Simulation summary

Calculations on tetragonal WTiO5 (I4mm, No. 107) with r²SCAN+D3(BJ) (remark: doubtful) yield a m_h* (harmonic average over directions) of 1.452 m0.
With WC, we obtain for rhombohedral Sn4Ni3Co (R3, No. 146) a total DOS at the Fermi energy of 0.576 states/eV per atom.
With rev-vdW-DF2, we obtain for monoclinic WGeSiO6 (P2, No. 3) (pressure: 9 GPa) a longest W bond length in the first coordination shell of 1.829 Å and a relative change in volume ΔV/V_0 of -20.02 %.
Calculations on hexagonal niobium phosphide (P-6m2, No. 187) (+1.5% (0001) biaxial strain) with DFT (PBE) yield an atomic volume of 16.4 Å³ per atom.
Calculations on tetragonal hafnium titanate (P4/nbm, No. 125) (-1.6% (001) biaxial strain) with DFT (PBEsol) yield a theoretical E_g (direct) of 2.967 eV.
Calculations on cubic perovskite CrBaO3 with SCAN (remark: not the ground state) yield a formation enthalpy of -2.63 eV atom⁻¹.
With DFT (PBEsol), we obtain for cubic NbW3 (Pm-3m, No. 221) (remark: doubtful: the cell is unstable against strain in DFT) an elastic constant C11 of -42.97 GPa, an elastic constant C12 of 424.1 GPa and an elastic constant C44 of -195.1 GPa.
With r2SCAN meta-GGA, we obtain for cubic palladium diselenide a bulk modulus K of 92 GPa.
Calculations on tetragonal MnSc2S4Cl2 (I4/mmm, No. 139) with DFT-LDA yield an atomic volume of 26.4 Å³ per atom.
Calculations on inverse spinel magnesium gallate (Imma, No. 74) (uniaxial [010] strain of -1.6%) with HSE06@PBE yield a theoretical E_g (direct) of 4.534 eV.
When Tl (Im-3m) is measured, the volume is 29.25 Å³/atom (diffraction). With r2SCAN meta-GGA, we obtain for body-centered cubic thallium an atomic volume of 30.0 Å³ per atom.
With PBE+D3(BJ), we obtain for In2Cu (I4/mmm) a density of states within about 0.2 eV of the Fermi energy of 0.369 states/eV per atom.